Computed values

At the GGA-PBE level, the (010) surface of Ge2Sc2Se2Te3 in Cm (11.4 Å film) shows a conduction band minimum below the vacuum level of 3.82 eV.
According to GGA-PBEsol, MnP-type cobalt monophosphide has a density of electronic states g(E) within roughly 0.2 eV on either side of the Fermi level of 0.503 states/eV per atom.
According to GGA-PBEsol, the (101) surface of InTe in I4/mcm (10.8 Å film) has a surface energy γ of 0.41 J/m2.
At the PET-OMAD-S (machine-learned potential) level, MgScZr6Si8 in C2 shows an incompressibility of 121 GPa.
According to GGA-PBEsol, the w-boron nitride(10-10) surface in P6_3mc (6.6 Å slab) has a calculated band gap of 4.47 eV. In the lab, bulk BN (phase not stated) shows a band gap of 5.9 eV (298 K).
At the GGA-PBE level, Pd2GaSb in Pmn2_1 (remark: doubtful: it includes the strain energy of another functional's geometry) shows a ΔE_f of -0.49 eV/atom.
According to HSE06@PBE, a sheet of α-GeSe in Pnma (3 layers) has a conduction band minimum below the vacuum level of 3.43 eV. In experiments on GeSe (Pnma), the electron affinity is 4.27 eV (ionisation energy less the band gap).
At the GGA-PBEsol level, the (001) surface of Na2LiNi3O6 in P-1 (18.6 Å film) shows a largest local spin magnetic moment μ_spin of 0.730 μ_B.
According to GGA-PBE, the θ-CuGa2(001) surface in P4/mmm (5.8 Å slab) (remark: doubtful: it includes the strain energy of another functional's geometry) has a surface energy γ of 0.80 J/m2.
According to PET-OMat-S (machine-learned potential), a neutral tin-on-sulfur antisite defect (Sn_S) (next to 3 Zr) in ZrSnS2Te2 in P3m1 (24-atom supercell, referenced to the pure elements) (remark: doubtful: it includes the strain energy of another functional's geometry) has a defect formation energy of 2.54 eV.
At the PBE+D3(BJ) level, NbWS4 in P-3m1 (remark: doubtful) shows a density of electronic states g(E) within roughly 0.4 eV on either side of the Fermi level of 0.350 states/eV per atom.
At the GGA-PBEsol level, the CoNi2Si6(100) surface in I4/mmm (3.8 Å slab) shows a WF of 4.62 eV.
According to r2SCAN meta-GGA, the WTiSi2(010) surface in P-6m2 (5.9 Å slab) has a WF of 3.79 eV.
According to GGA-PBEsol, the ThSbTe(100) surface in P4/nmm (6.6 Å slab) has a surface energy γ of 0.92 J/m2.
According to GGA-PBE, the beta-gallium(III) selenide(010) surface in Cc (5.8 Å slab) has a conduction band minimum below the vacuum level of 4.06 eV.
According to r2SCAN meta-GGA, orthorhombic ruthenium diboride has a density of electronic states g(E) within roughly 0.2 eV on either side of the Fermi level of 0.189 states/eV per atom.